First-principles data

Within rVV10, Au3 Hf1 (Pmmn, #59) is found to have a lattice parameter along the a axis of 4.890 Å, a unit-cell edge length b of 6.172 Å and a c-axis length of 4.999 Å.
Within r2SCAN+rVV10, xenotime YbPO4 is found to have a lattice parameter along the a axis of 6.797 Å and a c-axis length of 5.959 Å. In the lab, it shows a = 6.824, c = 5.98 Å (zircon).
Cs2 Sb1 (Pnma, #62) was studied in DFT (LDA), where its lattice parameter along the a axis equals 15.636 Å, its unit-cell edge length b equals 6.168 Å and its c-axis length equals 10.820 Å. In experiments on it, a = 15.985, b = 6.319, c = 10.995 Å (diffraction, on the paper's own axes).
antifluorite Li2Te was studied in DFT-PBE, where its lattice parameter along the a axis equals 6.523 Å. When Li2Te (Fm-3m) is measured, a = 6.5 Å (fluorite, X-ray diffraction).
Ba2 Hg1 S5 (Pnma, #62) was studied in HSEsol, where its lattice parameter along the a axis equals 12.071 Å, its unit-cell edge length b equals 8.597 Å and its c-axis length equals 8.311 Å. Experimentally, it has a = 12.19, b = 8.677, c = 8.371 Å (293 K, diffraction, on the paper's own axes).
Within r2SCAN-L, Ge3 Na1 P3 (Pmc21, #26) is found to have a lattice parameter along the a axis of 3.630 Å, a unit-cell edge length b of 8.381 Å and a c-axis length of 10.428 Å. Experiment gives it a = 3.628, b = 8.407, c = 10.332 Å (93 K, diffraction, on the paper's own axes).
rhombohedral Sm was studied in DFT-PBE, where its lattice parameter along the a axis equals 3.659 Å and its c-axis length equals 26.352 Å. In experiments on Sm (R-3m), a = 3.621, c = 26.25 Å (9R, hexagonal axes).
Within r2SCAN+rVV10, Cl4 Zr1 (P2/c, #13) is found to have a lattice parameter along the a axis of 6.307 Å, a unit-cell edge length b of 7.341 Å, a c-axis length of 6.214 Å and a lattice angle β of 109.05 deg. Measurements on it find a = 6.361, b = 7.407, c = 6.256 Å (X-ray diffraction, on the paper's own axes).